Calculated properties

[r2SCAN+rVV10] HgxRu1−xS (x = 0.633) (space group F-43m), chemically disordered alloy (remark: The cell didn't keep the structure that is given, since its atoms moved up to 1.6 Å from their sites, so its values are those of a distorted form): formation energy = -0.1 eV per atom
[r²SCAN] (AgxCu1−x)2ZnSiS4 (x = 0.125) (space group Pc), chemically disordered alloy: formation energy = -0.7 eV per atom
[r2SCAN+rVV10] TaIrSe4 (space group Cm): formation energy = -0.7 eV per atom
[r²SCAN] Ta1−xWx (x = 0.75) (space group Im-3m), chemically disordered alloy: formation energy = -0.1 eV per atom
[r2SCAN+rVV10] CsSbPo2 (space group P2_1/c): formation energy = -0.5 eV per atom
[r²SCAN] LaCuxGa1−xO3 (x = 0.75) (space group R-3c), chemically disordered alloy: formation energy = -2.4 eV per atom
[r²SCAN] Cu3As0.375Sb0.625Se4 (space group I-42m), chemically disordered alloy: formation energy = -0.2 eV per atom
[r²SCAN] ZnSiAsP (space group I-42d), random alloy: formation energy = -0.3 eV per atom
[r2SCAN+U] LuV0.75Co0.25O3 (space group Pnma), random alloy: formation energy = -3.1 eV per atom
[r²SCAN] ZnxSn1−xO (x = 0.867) (space group P6_3mc), chemically disordered alloy (remark: The cell didn't keep the structure that is given, since its atoms moved up to 1.2 Å from their sites, so its values are those of a distorted form): formation energy = -1.5 eV per atom
[r²SCAN] Mn0.25Sc0.75Pd (space group Pm-3m), random alloy: formation energy = -0.8 eV per atom
[r²SCAN] SrxRu1−xO (x = 0.938) (space group Fm-3m), chemically disordered alloy: formation energy = -2.8 eV per atom
[r2SCAN+rVV10] Sc4SbTe3 (space group I4/mmm): formation energy = -1.3 eV per atom
[r²SCAN] MgZn3Se4 (space group I-42m): formation energy = -1.0 eV per atom
[r2SCAN+rVV10] PuSe2Br2 (space group P-1): formation energy = -1.3 eV per atom
[r2SCAN+rVV10] SbOF3 (space group P-1): formation energy = -2.1 eV per atom
[r2SCAN+U] GdVxTi1−xO3 (x = 0.5) (space group Pnma), chemically disordered alloy: formation energy = -3.4 eV per atom
[r²SCAN] celestine (SrSO4) (space group Pnma): formation energy = -2.4 eV per atom [experiment: formation enthalpy = -1453.1 kJ/mol (298 K)]
[r²SCAN] SrZr0.5Ru0.5O3 (space group Pnma), random alloy: formation energy = -2.8 eV per atom
[r2SCAN+rVV10] CdTe1−xSx (x = 0.886) (space group F-43m), chemically disordered alloy: formation energy = -0.7 eV per atom
[r2SCAN+rVV10] GeS2 (space group P4_2/nmc): formation energy = -0.4 eV per atom [experiment: GeS2 (phase not stated): formation enthalpy = -0.4332 eV/atom (298 K)]
[r2SCAN+rVV10] SbSeI (space group P2_1/m): formation energy = -0.3 eV per atom [experiment: SbSeI (Pnma): formation enthalpy = -0.2671 eV/atom (powder, 298 K, electromotive force)]
[r²SCAN] NiRhF6 (space group R-3): formation energy = -1.9 eV per atom
[r2SCAN+rVV10] Sr2Ni3 (space group P-3m1): formation energy = 0.0 eV per atom
[r²SCAN] Co2Mn0.25Nb0.75Ga (space group Fm-3m), chemically disordered alloy: formation energy = -0.3 eV per atom
[r2SCAN+rVV10] B0.625Ga0.375N (space group P63/mmc), random alloy (remark: The cell didn't keep the structure that is given, since its atoms moved up to 1.1 Å from their sites, so its values are those of a distorted form): formation energy = -0.8 eV per atom
[r2SCAN+rVV10] YH2Cl (space group R-3m): formation energy = -1.4 eV per atom
[r2SCAN+rVV10] BaSn2O3 (space group Pca2_1): formation energy = -2.0 eV per atom
[r²SCAN] NbO2 (space group P2_1/c): formation energy = -2.8 eV per atom [experiment: NbO2 (I41/a): formation enthalpy = -796.2 kJ/mol (298 K)]
[r²SCAN] CaSr3IrO6 (space group R-3c), chemically disordered alloy: formation energy = -2.5 eV per atom
[r²SCAN] SrRu2O6 (space group P63/mcm): formation energy = -1.7 eV per atom
[r2SCAN+U] Mg0.25Mn0.75V2O4 (space group I41/a), random alloy: formation energy = -2.5 eV per atom